First-principles data

Crystal; Space group; Case; Method; Remark; Result; expt.
Zn3S2Te; P3m1, #156; -1% (0001) biaxial strain; PBEsol; -; calculated bandgap energy 0.26 eV; -
Sn2HfTiO6; Amm2, #38; uniaxial [001] strain of -2.4%; revPBE; -; CBM effective mass 0.98 m_e; -
AgAuY2O4; P-6m2, #187; -; MACE-MPA-0 (machine-learned potential); without LO-TO splitting; highest Γ-point phonon frequency 636 1/cm; -
Mn5NiSnGe; Amm2; -; r2SCAN; -; magnetic moment 1.91 μB/atom; -
Cd2SSe; P4/mmm; started as Pmm2; PBEsol; -; heat of formation -0.49 eV/atom; -
Zr2Ti2Hf3Si5; C2; at 1.5 GPa; r2SCAN; -; electronic density of states near the Fermi level (within about 0.4 eV) 0.614 states/eV per atom; -
Ti2NbVSi4; Pmm2, #25; -; revPBE; -; electronic density of states near the Fermi level (within about 0.2 eV) 0.623 states/eV per atom; -
CuAu-I-type MnPt; -; -; PBEsol; not the ground state; "electronic density of states near the Fermi level (within about 0.2 eV) 0.577 states/eV per atom; Fermi-surface average of vF 4.972 10⁵ m/s; spin polarization ratio near the Fermi energy -11.43 %; highest spin moment of any atom 3.731 μ_B; isotropically averaged Drude plasma energy 6.013 eV; in-plane Drude plasma frequency 5.378 eV"; ordered moment 4.3 μB (tetragonal, for Mn, 290 K)
CdI2-type FeBr2; -; uniaxial [11-20] strain of +1%; r2SCAN+rVV10; -; magnetic moment 1.33 μB/atom; unstrained FeBr2 (P-3m1): saturation moment per atom 1.416 μB (in a saturating field, 4.2 K, magnetization above the metamagnetic transition at 3.15 T)
α-GeTe; -; -; PBEsol; -; V/N 26.1 Å³ per atom; GeTe (Fm-3m): volume 27.16 Å³/atom (diffraction)
ordered TiSi0.5Ge0.5; Pmmm, #47; external pressure of 15 GPa; PET-MAD-S 1.6 (machine-learned potential); -; V/N 13.7 Å³ per atom; -
Na2O; Pn-3m, #224; -; PBEsol; without LO-TO splitting; highest Γ-point phonon frequency 431 1/cm; -
RbPbI2Br; P4/mmm, #123; external pressure of 3 GPa; SCAN; -; CBM effective mass 0.13 m_e; -
Hf3Ti2NbN6; Amm2, #38; uniaxial [100] strain of +4.5%; PBEsol; -; "electronic density of states near the Fermi level (within about 0.4 eV) 0.395 states/eV per atom; strain energy per atom 34.31 meV atom⁻¹; uniaxial stress σ (positive in tension) 21.57 GPa"; -
NbZrO4; P-4m2; -; PBE; -; "theoretical density 6.166 g/cm3; average nearest-neighbor distance 2.059 Å; unit-cell parameter a 3.594 Å; c 5.174 Å; mean distance d_avg of the 4 nearest atoms from the Nb site 2.044 Å"; -
wurtzite InN; P63mc; -; PET-OMat-S (machine-learned potential); -; lowest optical phonon frequency at Γ (imaginary shown as negative) 88.03 1/cm; -
CoPt2NiSi4; Pm, #6; -; MS2; -; electronic density of states near the Fermi level (within about 0.2 eV) 0.293 states/eV per atom; -
zinc-blende GaSb; F-43m; -; PW91; -; V/N 30.0 Å³ per atom; -
HfMoCl6; P312, #149; external pressure of 3 GPa; PBE+D3(BJ); -; V/N 20.7 Å³ per atom; -
Ge2Bi2STe4; R3m, #160; -; r2SCAN+rVV10; -; harmonic mean of the directional hole effective masses 0.564 m_e; -
SbGaSeTe2; R3m, #160; -; PBEsol+D3(BJ); doubtful: it includes the strain energy of another functional's geometry; heat of formation -0.20 eV/atom; -
PbSnSeTe; R3m, #160; external pressure of 3 GPa; PBE; without LO-TO splitting; highest Γ-point phonon frequency 129 1/cm; -
Y2InGaN4; R3m, #160; -; revTPSS; doubtful: it includes the strain energy of another functional's geometry; heat of formation -0.82 eV/atom; -
YRuBi; F-43m, #216; -; vdW-DF2; -; V/N 27.2 Å³ per atom; -
CdBe3S2Se2; P3m1, #156; -; PBE; -; CBM effective mass 0.31 m_e; -
WMoGe2Si2; C2/m, #12; +1.5% (010) biaxial strain, out-of-plane dimension fixed; PBE; -; electronic density of states near the Fermi level (within about 0.2 eV) 0.172 states/eV per atom; -
ZrSi4C3Ge2; R3m, #160; external pressure of 9 GPa; LDA; doubtful: the cells may differ in a second way, such as a distortion that only some of them made, so their differences needn't come from the stated change; V/N 12.8 Å³ per atom; -
calcite-type ScBO3; R-3c, #167; sheared by +3.6% between the [0001] and [1-100] axes; vdW-DF-cx; -; "harmonic mean of the directional hole effective masses 1.394 m_e; strain energy per atom 3.208 meV atom⁻¹; shear stress σs 2.818 GPa"; -
CaGdNi8B2; P6/mmm, #191; -; PBE+U; -; magnetic moment 0.60 μB/atom; -
Nb4Pd3P8; P-4m2, #115; -; BLYP; doubtful: it includes the strain energy of another functional's geometry; heat of formation -0.32 eV/atom; -
CdZnSn2O6; R3, #146; ordered R3 structure with 46% unlike-atom pairs; PBEsol; -; "unit-cell parameter a 5.406 Å; c 14.39 Å; theoretical density 6.993 g/cm3; average nearest-neighbor distance 2.061 Å"; -
ordered Ge1.5Si1.5N4; P-6, #174; uniaxial [11-20] strain of -2%; PET-MAD-S 1.6+D3(BJ) (machine-learned potential); -; V/N 11.1 Å³ per atom; -